DFT results

Compound & Case & Functional & Cell volume per atom [Å³/atom] & experimental value \\
\hline
rutile GeO2 & 3 GPa & MACE-MPA-0 (machine-learned potential) & 10 & GeO2 (P42/mnm) at ambient pressure: volume 9.20 Å³/atom (diffraction) \\